Simulation summary

| Crystal | Space group | System | Functional | Cell volume per atom [Å^3/atom] | observed |
|---|---|---|---|---|---|
| Hg2SSe | P3m1 | - | PET-OMAD-S (machine-learned potential) | 27.0 | - |
| trigonal MoVSe2Te2 | P3m1, No. 156 | - | PBE+D3(BJ) | 21.6 | - |
| monoclinic ordered Ta1.6Nb0.4C | C2/m, No. 12 | - | PET-OMat-S (machine-learned potential) | 14.0 | - |
| monoclinic MgNa2GeO4 | C2/m, No. 12 | - | PET-OMAD-S (machine-learned potential) | 10.3 | - |
| rhombohedral Cr3Mo3Si2 | R32, No. 155 | - | CHGNet 0.3.0 (machine-learned potential) | 13.4 | - |
| TiNiSi | F-43m | +1.6% uniaxial strain along [111] | DFT (PBEsol) | 14.1 | unstrained TiNiSi (Pnma): volume = 13.19 Å³/atom (diffraction) |
| orthorhombic ordered InTe0.5S0.5 | Fmmm, No. 69 | - | SevenNet-l3i5 (machine-learned potential) | 30.7 | - |
| monoclinic ordered GeS0.75Se1.25 | C2, No. 5 | biaxially strained by -2% in the (001) plane | optB88-vdW | 25.5 | - |
| rhombohedral ordered AlP0.4As0.6 | R3m, No. 160 | - | PET-OMat-S (machine-learned potential) | 22.4 | - |
| simple cubic tin | - | - | DFT-LDA | 27.0 | Sn (I41/amd): volume = 27.06 Å³/atom (298 K, diffraction) |
| orthorhombic AlB7P8 | Imm2, No. 44 | 1 GPa | optB88-vdW | 17.0 | - |
| rhombohedral bismuth ferrite (BiFeO3) | R3m, No. 160 | - | DFT (PBEsol) | 11.6 | BiFeO3 (R3c): volume = 12.36 Å³/atom (296 K, diffraction) |